Simulation summary

When trigonal AlAsSiS (space group P3m1, No. 156) is calculated with HSE06+D3(BJ), the computed band gap is 1.75 eV.
When trigonal HgZn5Se6 (space group P3m1, No. 156) is calculated with Stillinger-Weber (force field) (remark: without LO-TO splitting), the highest zone-center phonon is 333 cm-1.
We ran vdW-DF-cx on tetragonal La2Sb (space group P4/nmm, No. 129) (remark: doubtful: it includes the strain energy of another functional's geometry) and found that its formation energy is -0.88 eV/atom. When La2Sb (I4/mmm) is measured, the formation enthalpy is -293.8 kJ/mol (300 K, direct-reaction isoperibol calorimetry).
We ran DFT-LDA on orthorhombic CuAl3Ga2O8 (space group Imm2, No. 44) (remark: doubtful: it includes the strain energy of another functional's geometry) and found that its energy of mixing from CuGa5O8 and CuAl5O8 in the F-43m structure is 25.98 meV/atom.
We ran r2SCAN meta-GGA on Ga4AlPAs4 (space group R3m) (-2.25% biaxial strain in the (0001) plane, other dimensions held) and found that its energy relative to the unstrained cell is 14.36 meV/atom and its mean in-plane stress, positive in tension is -4.829 GPa.
We ran OFR2 on tetragonal NbSiP (space group P4/nmm, No. 129) (+3% shear deformation between [001] and [110]) and found that its density of states within about 0.2 eV of the Fermi level is 0.205 states/eV per atom, its energy relative to the unstrained cell is 1.729 meV/atom and its shear stress is 1.673 GPa.
We ran PET-MAD-S 1.6 (machine-learned potential) on rhombohedral Pb4MgS5 (space group R-3m, No. 166) and found that its volume is 24.9 Å³/atom.
When tetragonal MoPt4 (space group I4/m, No. 87) ((001) in-plane biaxial strain of +0.5%) is calculated with r2SCAN meta-GGA (remark: without LO-TO splitting), the highest zone-center phonon is 169 cm-1.